Calculated properties

When Be2SbF7 (C2/m, No. 12) is calculated with DFT (r2SCAN), the formation energy from the elements is -3.0 eV atom⁻¹.

When ZrTaS3 (P-31m) is calculated with DFT (PBE), the net magnetic moment μ is 0.0 μB per atom.

When Cs5TlTe2S (Amm2) is calculated with optB86b-vdW, the formation energy from the elements is -1.0 eV atom⁻¹.

When Ni3O4 (Cmmm, No. 65) is calculated with r²SCANh, the largest site-resolved magnetic moment is 1.66 μB, the μ_0M is 0.00 T and the energy of the lowest non-ferromagnetic order relative to the ferromagnetic state is -113 meV per magnetic atom.

When Sr2FeH6 (Fm-3m) is calculated with hybrid DFT (HSE06), the calculated energy gap is 3.7 eV.

We ran DFT (r2SCAN) on SrMgSbF (P4/nmm, No. 129) and found that its net magnetic moment μ is 0.0 μB per atom.

When wurtzite MnO (P6_3mc, No. 186) is calculated with r²SCAN+U, the calculated energy gap is 1.1 eV. In experiments on MnO (Fm-3m), the band gap is 3.6 eV (298 K).

We ran DFT (r2SCAN) on Zr3Cu2Zn4 (I4_1/amd, No. 141) and found that its mean atomic volume is 16 Å3/atom.

We ran DFT (r2SCAN) on Heusler Ni2ZrIn and found that its D_calc is 8.72 g/cc, its atomisation energy per atom is 4.79 eV atom⁻¹ and its DOS at E_F is 0.80 per eV per atom.

We ran DFT (r2SCAN) on Sc2Ti2As3 (I2_13, No. 199) and found that its formation energy from the elements is -1.1 eV atom⁻¹.

When CsCrS2 (R-3m, No. 166) is calculated with DFT (PBE), the D_calc is 4.44 g/cc, the signed distance to the hull of all other phases (positive above) is 42 meV per atom and the atomisation energy per atom is 3.59 eV atom⁻¹.

When TlCa2MnO5 (Ima2, No. 46) is calculated with r²SCAN+U, the net magnetic moment μ is 0.0 μB per atom.

When trippkeite (CuAs2O4) is calculated with DFT (r2SCAN), the mean atomic volume is 15 Å3/atom. Measurements on CuAs2O4 (P42/mbc) find a volume of 14.69 Å³/atom (diffraction).

When CsAlAsBr7 (P3m1, No. 156) is calculated with r²SCAN+rVV10, the D_calc is 3.83 g/cc, the signed distance to the hull of all other phases (positive above) is 37 meV per atom and the atomisation energy per atom is 2.93 eV atom⁻¹.

When Ba3LaSb3 (R3c) is calculated with DFT (r2SCAN), the net magnetic moment μ is 0.0 μB per atom.

We ran DFT (r2SCAN) on LaYSnI2 (P2/m, No. 10) and found that its D_calc is 5.04 g/cc, its signed distance to the hull of all other phases (positive above) is 11 meV per atom and its atomisation energy per atom is 4.14 eV atom⁻¹.

We ran DFT (r2SCAN) on YMnIn (Amm2, No. 38) and found that its formation energy from the elements is -0.3 eV atom⁻¹.

When cotunnite-type EuCl2 is calculated with r²SCAN+U, with Eu²⁺ and U = 5 eV, the position of the lowest unoccupied 4f level (r2SCAN+U) is 12.1 eV and the position of the highest occupied 4f level (r2SCAN+U) is 1.7 eV.

When Mg2HgSb2 (P3m1, No. 156) is calculated with r²SCAN+rVV10, the net magnetic moment μ is 0.0 μB per atom.

We ran DFT (PBE) on NaCaBi (P6_3/mmc, No. 194) and found that its formation energy from the elements is -0.7 eV atom⁻¹.

When YCo4B4 (P42/nmc) is calculated with DFT (r2SCAN), the mean atomic volume is 10 Å3/atom.

We ran DFT (r2SCAN) on Ca2RuH6 (Fm-3m, No. 225) and found that its formation energy from the elements is -0.7 eV atom⁻¹.

When BaLaNiRuO6 (R3) is calculated with DFT (r2SCAN), the calculated smallest direct band-gap energy E_g,dir is 1.45 eV.

We ran r²SCAN+U on CaLaCoAlO6 (R3, No. 146) and found that its D_calc is 5.70 g/cc and its signed distance to the hull of all other phases (positive above) is 60 meV per atom.

We ran r²SCAN+rVV10, from the elastic constants on K2CaSnTe4 (I-42m) and found that its longitudinal sound velocity v_l (polycrystalline average) is 2.64 km/s, its v_t (polycrystal) is 1.37 km/s and its Debye temperature θ_D calculated from elastic constants is 135 K.

When SiO2N (I41/amd) is calculated with DFT (r2SCAN), the D_calc is 1.99 g/cc, the signed distance to the hull of all other phases (positive above) is 13 meV per atom and the atomisation energy per atom is 6.04 eV atom⁻¹.

We ran DFT (r2SCAN) on PuOCl (P4/nmm, No. 129) and found that its mean atomic volume is 18 Å3/atom. In the lab, PuOCl (P4/nmm) shows a volume of 18.22 Å³/atom (diffraction).

When HfGeSe (P4/nmm, No. 129) is calculated with DFT (PBE), the formation energy from the elements is -0.9 eV atom⁻¹.

When Si2BON3 (P-62c, No. 190) is calculated with AFQMC on cohesion (with the RPA's size correction), the auxiliary-field QMC cohesive energy E_coh is 6.34 eV atom⁻¹ and the ratio of the correlation contribution to the total cohesive energy is 32 %.

When FeMo2O4 (C2/m) is calculated with r²SCAN+U, the formation energy from the elements is -1.7 eV atom⁻¹.

When Cs2CuVS4 (Fddd, No. 70) (no spin) is calculated with DFT (PBE), the mean atomic volume is 31 Å3/atom.

We ran r²SCAN+rVV10 on NaCo2InS4 (P-3m1, No. 164) and found that its largest site-resolved magnetic moment is 2.26 μB, its μ_0M is 0.00 T and its energy of the lowest non-ferromagnetic order relative to the ferromagnetic state is -123 meV per magnetic atom.